DFT results

BeAg2Br4 (space group I-42m) by HSE06 (remark: doubtful) => hole mass (harmonic mean over directions) 0.957 m_e
Ge7S3Se4 (space group R3m) by LDA (remark: doubtful: the gap is so narrow that the bands may be inverted) => hole mass (harmonic mean over directions) 0.181 m_e
InAl3As2Sb2 (space group Pm) by LDA => hole mass (harmonic mean over directions) 0.176 m_e
MnRe3Ga4Si4 (space group I4mm) by r2SCAN (remark: doubtful: the gap is so narrow that the bands may be inverted) => hole mass (harmonic mean over directions) 0.288 m_e
AsSeCl (space group P6_3mc) by GAM => hole mass (harmonic mean over directions) 0.862 m_e
half-Heusler titanium cobalt antimonide by LDA (remark: doubtful) => hole mass (harmonic mean over directions) 0.757 m_e [expt.: hole mass 1.9 m_e (half-Heusler C1b, single crystal, heavy holes, ARPES)]
Al5PAs2Sb2 (space group R3m) by rev-vdW-DF2 => hole mass (harmonic mean over directions) 0.237 m_e
Li4TeSeS4 (space group C2/m) by r2SCAN => hole mass (harmonic mean over directions) 0.972 m_e
CdHgZn3S5 (space group R3m) by PBEsol => hole mass (harmonic mean over directions) 0.372 m_e
chalcopyrite zinc germanium nitride by PBEsol => hole mass (harmonic mean over directions) 0.400 m_e, shear modulus (Hill average) 97.73 GPa, Young's modulus (Hill average) 248.6 GPa, elastic constant C11 259.7 GPa, elastic constant C12 137.5 GPa
Rb2ScInBr6 (space group R-3) by PBEsol (remark: doubtful) => hole mass (harmonic mean over directions) 0.809 m_e
SrAlSnH (space group P3m1) by mTASK => hole mass (harmonic mean over directions) 0.185 m_e
CsRbK2S2 (space group P4mm) by r²SCAN+D3(BJ) => hole mass (harmonic mean over directions) 1.735 m_e
TiAuAl (space group F-43m) by r2SCAN => hole mass (harmonic mean over directions) 1.630 m_e
K2ZnZrS4 (space group P2/m) by mBJ => hole mass (harmonic mean over directions) 0.749 m_e
Mg2PbSiSb4 (space group I-4) by r2SCAN => hole mass (harmonic mean over directions) 0.148 m_e